First-principles data

At the DFT (PBEsol) level, orthorhombic MgZnSiO₄ in #74 (ε_biax = -0.8% in the (001) plane) shows a strain energy of 0.932 meV atom⁻¹ and an avg. in-plane stress (+ = tension) of -1.712 GPa.
According to LDA+SOC, Sc2Bi2AsCl in P3m1 (remark: doubtful: it includes the strain energy of another functional's geometry) has an enthalpy of formation of -0.7 eV atom⁻¹.
According to PET-MAD-S 1.6 (machine-learned potential), monoclinic Nb₂HfN₃ in #12 (remark: without LO-TO splitting) has a highest optical phonon frequency at Γ of 551 cm-1.
At the DFT (PBEsol) level, monoclinic Ga₄Al₃N₄As₃ in #8 shows a crystal density of 5.034 g cm⁻³, a ⟨dNN⟩ of 2.037 Å, a cell parameter a of 11.52 Å, a cell parameter along the b axis of 3.498 Å, a cell length c of 10.53 Å and a ∠(a, c) of the conventional cell of 94.89 °.
At the rigid-ion Morse (force field) level, tetragonal MgZnO₂ in #115 ((100) biaxial strain, ε∥ = +2.4%, ε⊥ = 0) shows a lowest zone-center optical phonon frequency (negative if imaginary) of 194.8 cm-1.
According to DFT (PBEsol), GaP has a cell parameter a of 5.435 Å, a crystal density of 4.165 g cm⁻³, a ⟨dNN⟩ of 2.354 Å and a shortest Ga nearest-neighbor distance of 2.354 Å. Experimentally, GaP (F-43m) has a = 5.451 Å (cubic, 300 K) and a density of 4130 kg/m³ (cubic -43m).
According to PET-OMat-S (machine-learned potential), PtSi in P213 has a cell volume per atom of 15 Å³/atom. As measured, PtSi (Pnma) has a volume of 14.79 Å³/atom (diffraction).
According to r2SCAN meta-GGA, half-Heusler NbCoSb has a density of states N(E) averaged over approximately EF ± 0.2 eV of 1.283 states/eV per atom and an average electron speed at the Fermi level of 2.343 10⁵ m/s.
At the HSE06@PBE level, trigonal AlSbO₄ in #152 (at 1.5 GPa) shows a calculated Eg^dir of 4.465 eV.
According to PET-OMat-S (machine-learned potential), orthorhombic Hf₂MoMnAl₂ in #38 (remark: without LO-TO splitting) has a highest optical phonon frequency at Γ of 445 cm-1.
At the vdW-DF-C09 level, trigonal WMo₃S₇Se in #156 shows a direction-averaged hole mass mh (harmonic mean) of 0.878 mₑ.
According to DFT (PBE), orthorhombic RuCu₂Al₆ in #63 has a cell volume per atom of 17 Å³/atom.